crystal, space group, system, method, remark, result, expt.
ordered Ta0.5Nb0.5Bi, Imm2, -, PET-OMAD-S (machine-learned potential), -, shear modulus (VRH average) 43.24 GPa; VRH-averaged elastic modulus E 115.6 GPa; VRH Poisson's ratio 0.337; polycrystalline longitudinal sound velocity 3.699 km s⁻¹; v_t (polycrystal) 1.837 km s⁻¹; θ_D^el 217.7 K, -
ordered InAs0.5Sb0.5, P-4m2, in the unit cell of In2PSb, DFT (LDA), -, shear modulus (VRH average) 24.36 GPa; VRH-averaged elastic modulus E 65.08 GPa; C11 104.6 GPa; C12 38.35 GPa; C13 55.22 GPa; C33 87.53 GPa, -
NaBiTi2O6, P4/mmm, -, DFT (PBEsol), -, shear modulus (VRH average) 89.20 GPa; VRH-averaged elastic modulus E 231.4 GPa; C11 316.8 GPa; C12 104.2 GPa; C13 135.3 GPa, -
InAlO3, R-3, -, MACE-MPA-0 (machine-learned potential), -, shear modulus (VRH average) 88.28 GPa; VRH-averaged elastic modulus E 228.7 GPa; C11 326.1 GPa; C12 137.0 GPa; C13 108.2 GPa; C33 320.2 GPa, -
ordered Ge0.5Sn0.5O2, F-43m, -, rigid-ion Morse (force field), -, shear modulus (VRH average) 20.41 GPa; VRH-averaged elastic modulus E 57.06 GPa; C11 106.8 GPa; C12 86.10 GPa; C44 32.05 GPa; VRH Poisson's ratio 0.398, -
ordered Mg0.75Zn0.25Se, Pm-3m, -, SevenNet-0 (machine-learned potential), -, shear modulus (VRH average) 32.63 GPa; VRH-averaged elastic modulus E 84.36 GPa; C11 105.2 GPa; C12 49.20 GPa; C44 36.14 GPa; VRH Poisson's ratio 0.293, -
Ba1 Cd2 Sb2, P-3m1, -, PET-OMat-S (machine-learned potential), -, shear modulus (VRH average) 14.66 GPa; VRH-averaged elastic modulus E 38.54 GPa; C11 63.20 GPa; C12 20.57 GPa; C13 24.09 GPa; C33 49.46 GPa, -
Pb1 S1 Se2 Sn2, P3m1, -, DFT (PBEsol), -, shear modulus (VRH average) 31.96 GPa; VRH-averaged elastic modulus E 80.70 GPa; C11 97.28 GPa; C12 28.92 GPa; C13 43.93 GPa; C33 81.49 GPa, -
cobalt metal, Fm-3m, -, SevenNet-l3i5 (machine-learned potential), -, shear modulus (VRH average) 63.03 GPa; VRH-averaged elastic modulus E 156.2 GPa; C11 132.1 GPa; C12 83.49 GPa; C44 116.8 GPa, "Young's modulus 199.7 GPa (β (fcc), 298 K), C11 225 GPa (298 K), C12 160 GPa (298 K), C44 92 GPa (298 K); Co (P63/mmc): shear modulus 75 GPa"
Pt3 S2 Se4, C2/m, -, PET-MAD-S 1.6+D3(BJ) (machine-learned potential), doubtful: it relaxed to a cell whose proportions differ from the given one's by over 8%, shear modulus (VRH average) 28.13 GPa; VRH-averaged elastic modulus E 70.12 GPa; VRH Poisson's ratio 0.246; polycrystalline longitudinal sound velocity 3.083 km s⁻¹; v_t (polycrystal) 1.789 km s⁻¹; θ_D^el 216.8 K, -
N3 Nb1 Ti2, Cmmm, -, MACE-MPA-0 (machine-learned potential), -, shear modulus (VRH average) 131.9 GPa; VRH-averaged elastic modulus E 339.6 GPa; highest zone-center phonon frequency of the computed cell 548.6 cm^-1; energy relative to the ordered I4/mmm structure 6.410 meV per atom; VRH Poisson's ratio 0.287; polycrystalline longitudinal sound velocity 8.331 km s⁻¹, -
AlBP2, P-6m2, -, PET-OMat-S+D3(BJ) (machine-learned potential), -, shear modulus (VRH average) 12.40 GPa; VRH-averaged elastic modulus E 34.26 GPa; C11 209.7 GPa; C12 164.0 GPa; C13 8.60 GPa; C33 9.05 GPa, -